DFT results

We ran DFT (PBEsol) on Zr4C3O (space group R-3m, rhombohedral) (remark: without LO-TO splitting) and found that its highest Γ-point phonon frequency is 632 1/cm.

We ran DFT (r2SCAN) on HfPd2In (space group P4/mmm) (+1.5% uniaxial strain along [100]) (remark: without LO-TO splitting) and found that its highest Γ-point phonon frequency is 164 1/cm.

When L12 YPd3 (space group Pm-3m) is calculated with DFT (r2SCAN) (remark: without LO-TO splitting), the highest Γ-point phonon frequency is 185 1/cm.

We ran rVV10 on C9H8BrNTe (space group P-1, triclinic) (remark: without LO-TO splitting) and found that its highest Γ-point phonon frequency is 3136 1/cm.

When rock-salt NaF (space group Fm-3m) (+1.6% biaxial strain in the (001) plane, other dimensions held) is calculated with DFT (PBEsol) (remark: without LO-TO splitting), the highest Γ-point phonon frequency is 249 1/cm. Experimentally, unstrained NaF (Fm-3m) has a highest zone-centre phonon of 250.5 cm⁻¹.

When Hf2Si3Ge (space group Amm2) is calculated with PET-OMAD-S (machine-learned potential) (remark: without LO-TO splitting), the highest Γ-point phonon frequency is 374 1/cm.

When RbSnBi (space group P63mc, hexagonal) is calculated with N12 (remark: without LO-TO splitting), the highest Γ-point phonon frequency is 143 1/cm.

We ran DFT (PBEsol) on Nb7Ru (space group I4/mmm) (remark: without LO-TO splitting) and found that its highest Γ-point phonon frequency is 248 1/cm.

When SrZnC2O6 (space group R-3, rhombohedral) is calculated with MACE-MPA-0 (machine-learned potential) (remark: without LO-TO splitting), the highest Γ-point phonon frequency is 1359 1/cm.

We ran MACE-MPA-0 (machine-learned potential) on HfCo2NiSi5 (space group P3m1, trigonal) (remark: without LO-TO splitting) and found that its highest Γ-point phonon frequency is 361 1/cm.

When V2Al (space group I4/mmm) is calculated with PET-OMat-S (machine-learned potential) (remark: without LO-TO splitting), the highest Γ-point phonon frequency is 343 1/cm.

We ran r²SCAN+D3(BJ) on ordered SnNBr0.5I0.5 (space group Pmm2, orthorhombic) (remark: without LO-TO splitting) and found that its highest Γ-point phonon frequency is 761 1/cm.

When Tl3AsS3 (space group R3m, rhombohedral) is calculated with DFT (PBEsol) (remark: without LO-TO splitting), the highest Γ-point phonon frequency is 343 1/cm. When it is measured, the highest zone-centre phonon is 357 cm⁻¹ (powder, 77 K, infrared absorption).

When CaSnCl6 (space group P312, trigonal) is calculated with DFT (r2SCAN) (remark: without LO-TO splitting), the highest Γ-point phonon frequency is 312 1/cm.

When Ba2Ca2Ag4BiSb3 (space group Cm, monoclinic) is calculated with PET-MAD-S 1.6 (machine-learned potential) (remark: without LO-TO splitting), the highest Γ-point phonon frequency is 171 1/cm.

We ran SevenNet-l3i5 (machine-learned potential) on ScNbO4 (space group Cmmm, orthorhombic) (remark: without LO-TO splitting) and found that its highest Γ-point phonon frequency is 769 1/cm.

When ordered WSi1.5Ge0.5 (space group Amm2, orthorhombic) is calculated with PET-OMAD-S (machine-learned potential) (remark: without LO-TO splitting), the highest Γ-point phonon frequency is 402 1/cm.

We ran DFT (r2SCAN) on LaCuOSe (space group P4/nmm, tetragonal) (remark: without LO-TO splitting) and found that its highest Γ-point phonon frequency is 442 1/cm.

When TaCo3B2 (space group P6/mmm, hexagonal) is calculated with hybrid DFT (HSE06) (remark: without LO-TO splitting), the highest Γ-point phonon frequency is 743 1/cm.

When ordered PbPtS0.5Se1.5 (space group P4mm, tetragonal) is calculated with DFT (PBEsol) (remark: without LO-TO splitting), the highest Γ-point phonon frequency is 325 1/cm.

When TaTiPt10 (space group C2/m, monoclinic) is calculated with SevenNet-l3i5 (machine-learned potential) (remark: without LO-TO splitting), the highest Γ-point phonon frequency is 182 1/cm.

When Mg2IrRhZn4 (space group Amm2, orthorhombic) is calculated with DFT (PBEsol) (remark: without LO-TO splitting), the highest Γ-point phonon frequency is 274 1/cm.

We ran SevenNet-l3i5+D3(BJ) (machine-learned potential) on Rb2LaInO4 (space group P2/m, monoclinic) (remark: without LO-TO splitting) and found that its highest Γ-point phonon frequency is 469 1/cm.

When Sc4TiCd5 (space group P4/mmm, tetragonal) is calculated with DFT (PBEsol) (remark: without LO-TO splitting), the highest Γ-point phonon frequency is 197 1/cm.

When C10H7Sb3 (space group P-1, triclinic) is calculated with rVV10 (remark: without LO-TO splitting), the highest Γ-point phonon frequency is 3089 1/cm.

When Zr6CAs (space group R-3, rhombohedral) is calculated with DFT (PBEsol) (remark: without LO-TO splitting), the highest Γ-point phonon frequency is 626 1/cm.

When Sc5SbBi4 (space group Immm, orthorhombic) is calculated with PET-OMat-S (machine-learned potential) (remark: without LO-TO splitting), the highest Γ-point phonon frequency is 196 1/cm.

When ordered CdS0.25Se0.5Te0.25 (space group I-42m, tetragonal) is calculated with PET-MAD-S 1.6 (machine-learned potential) (remark: without LO-TO splitting), the highest Γ-point phonon frequency is 256 1/cm.

When Mn3Cu2Ag3 (space group Immm, orthorhombic) is calculated with PET-OMat-S (machine-learned potential) (remark: without LO-TO splitting), the highest Γ-point phonon frequency is 209 1/cm.

When Ni3CuO (space group Pm-3m, cubic) is calculated with BEEF-vdW (remark: without LO-TO splitting), the highest Γ-point phonon frequency is 552 1/cm.

We ran DFT (PBEsol) on PtPd2Au (space group P4/mmm, tetragonal) (remark: without LO-TO splitting) and found that its highest Γ-point phonon frequency is 204 1/cm.

When ordered Ta0.5Nb0.5Ru2 (space group P-3m1, trigonal) is calculated with PET-OMat-S (machine-learned potential) (remark: without LO-TO splitting), the highest Γ-point phonon frequency is 320 1/cm.